compound; symmetry; system; theory; remark; result; measured
TiSiO4; P2, no. 3; +1.5% biaxial strain parallel to (100); B3LYP; -; calculated VBM–CBM gap 5.89 eV; -
Al2YLaO6; P-3m1, no. 164; -; revPBE; -; mh* (harmonic average over directions) 1.711 m_0; -
WLaSb3; Pbcm, no. 57; -; PBE; -; E_f -0.35 eV atom⁻¹; -
GaAsP2Te6; P2_1, no. 4; -; SCAN; -; calculated VBM–CBM gap 0.26 eV; -
Ba2SbVO6; Amm2; -; PET-OMat-S (machine-learned potential); -; volume per atom 25.0 Å3/atom; -
InGaZnO4; R3m; +2% biaxial strain in the (0001) plane; PBEsol; -; "strain energy 7.304 meV/atom; direction-averaged in-plane stress σip (positive for tension) 4.828 GPa"; -
AlGa3P3As; Cm, no. 8; -; PBE; -; mh* (harmonic average over directions) 0.207 m_0; -
SnHf3O8; Amm2, no. 38; -; LDA; -; longest Sn–neighbour distance in the first coordination sphere 2.053 Å; -
InNaCs2F6 double perovskite; -; -; PBE; -; volume per atom 18.6 Å3/atom; volume = 17.65 Å³/atom (diffraction)
ReMoO6; P4/mmm; +2% biaxial strain in the (001) plane, other dimensions held; LDA; doubtful; "shortest Re–neighbor distance in the first coordination shell 1.870 Å; longest Re–neighbour distance in the first coordination sphere 1.881 Å"; -
SnSi7; Pmm2; -; GFN1-xTB (tight binding); -; "GH 40.35 GPa; Hill-averaged Young's modulus 104.2 GPa; polycrystalline Poisson's ratio ν (Hill average) 0.292; hardness (Vickers, empirical estimate) 6.092 GPa; longitudinal wave speed cL in a polycrystal 6.938 km s⁻¹; transverse elastic wave velocity in the polycrystal 3.761 km s⁻¹"; -
Mo5As4; I4/m, no. 87; under +2.25% shear between [100] and [001]; PBEsol; -; "density of states N(E) averaged over approximately EF ± 0.2 eV 0.469 states/eV per atom; strain energy 2.776 meV/atom; shear stress 2.385 GPa"; -
AlInHf4C2; P-6m2, no. 187; -; r2SCAN; doubtful: it includes the strain energy of another functional's geometry; E_f -0.84 eV atom⁻¹; -
AgThCuS3; Cmcm; -; PBEsol; -; static dielectric constant ε0 20.1; -
Al11Ni2TaTi2; P4mm, no. 99; +2% biaxial strain parallel to (100); PBE; -; calculated VBM–CBM gap 0.00 eV; -
VTa4TiC4; C2/m, no. 12; +2% biaxial strain parallel to (001); PET-OMat-S (machine-learned potential); -; "strain energy 13.12 meV/atom; direction-averaged in-plane stress σip (positive for tension) 8.326 GPa"; -